First-principles data

PbZrF$_{8}$ in Pc
functional: DFT-r2SCAN
calculated band gap: 2.83 eV

Ca3Al2O6 in R-3c
functional: r2SCANh
calculated band gap: 6.12 eV

cubic CaMn$_{7}$O$_{12}$
functional: DFT-r2SCAN
calculated band gap: 0.00 eV

vanadium dioxyfluoride in P2$_{1}$/c
functional: DFT-HSE06
calculated band gap: 3.07 eV

Bi(OH)F2 in P1
functional: DFT-HSE06
calculated band gap: 5.48 eV

beryllium selenide in P6$_{3}$mc
functional: HSEsol
calculated band gap: 3.77 eV
lab value: BeSe (F-43m): band gap = 4.2 eV

LiFe2SbO6 in Fdd2
functional: r2SCAN+U
calculated band gap: 2.04 eV

MgMn$_{2}$P$_{2}$ in P$\bar{3}$m1
functional: r2SCAN+rVV10
calculated band gap: 0.61 eV

Ca2Mg2TiSiO8 in Pmn21
functional: r2SCANh
calculated band gap: 6.16 eV

K$_{3}$NaH$_{4}$ in Pm$\bar{3}$m
functional: DFT-HSE06
calculated band gap: 3.25 eV

Ba(OH)Cl·2H$_{2}$O in P4/nmm
functional: DFT-HSE06
calculated band gap: 6.67 eV

Sc$_{2}$ClF$_{5}$ in Cmmm
functional: DFT-HSE06
calculated band gap: 6.10 eV

TlCu3Se2 in C2/m
functional: DFT-HSE06
calculated band gap: 0.75 eV

bismuth telluride iodide in R3m
functional: DFT-HSE06
calculated band gap: 1.72 eV
lab value: BiTeI (trigonal polar layered, P3m1): band gap = 0.36 eV (optical spectroscopy)

K$_{4}$PdSe$_{5}$ in Pmma
functional: r2SCAN+rVV10
calculated band gap: 0.71 eV

MoSBr in F-43m
functional: rev-vdW-DF2
calculated band gap: 0.84 eV

RbCa$_{2}$InBr$_{6}$ in Amm2
functional: an optimally tuned hybrid with spin-orbit coupling
calculated band gap: 5.50 eV

BeGa2S4 in P-42m
functional: HSEsol
calculated band gap: 3.39 eV

anti-litharge copper iodide
functional: DFT-HSE06
calculated band gap: 2.91 eV
lab value: CuI (F-43m): band gap = 2.95 eV

NbBr4 in Cc
functional: DFT-HSE06
calculated band gap: 1.24 eV

La2PdSe4 in Pna21
functional: r2SCAN+rVV10
calculated band gap: 0.76 eV

hcp yttrium trihydride in P6$_{3}$cm
functional: GW (G0W0 from r2SCAN)
calculated band gap: 1.09 eV
lab value: YH3 (P63cm): optical gap = 2.66 eV (at room temperature, by optical transmission, on an epitaxial film)

Ba$_{2}$ZrTiO$_{6}$ in Fm$\bar{3}$m
functional: r2SCANh
calculated band gap: 3.67 eV
lab value: Ba2ZrTiO6 (alloy, Pm-3m): band gap = 3.3 eV (diffuse reflectance)

GeAs$_{4}$Te$_{7}$ in P$\bar{3}$m1
functional: DFT-HSE06
calculated band gap: 0.41 eV

LiRhTiO$_{4}$ in Pmn2$_{1}$, spin polarisation off
functional: DFT-r2SCAN
calculated band gap: 0.35 eV

chalcopyrite zinc silicon arsenide
functional: DFT-PBEsol
calculated band gap: 1.03 eV
lab value: band gap = 1.7 eV (chalcopyrite, 300 K, direct)

RbTcF$_{4}$ in C2/c
functional: PBE0
calculated band gap: 5.22 eV

K$_{2}$PdTe$_{2}$ in Immm
functional: G0W0 with spin-orbit coupling
calculated band gap: 1.31 eV

cadmium telluromolybdate in P$\bar{4}$2$_{1}$m
functional: DFT-HSE06
calculated band gap: 4.38 eV
lab value: band gap = 3.59 eV (tetragonal)

Zr$_{2}$Nb$_{2}$Fe$_{3}$ in P6/mmm
functional: DFT-r2SCAN
calculated band gap: 0.00 eV

Al$_{3}$PSe$_{3}$ in Pc
functional: DD-RSH-CAM with spin-orbit coupling
calculated band gap: 2.74 eV

potassium stannate in Cmc2$_{1}$
functional: DFT-HSE06
calculated band gap: 3.99 eV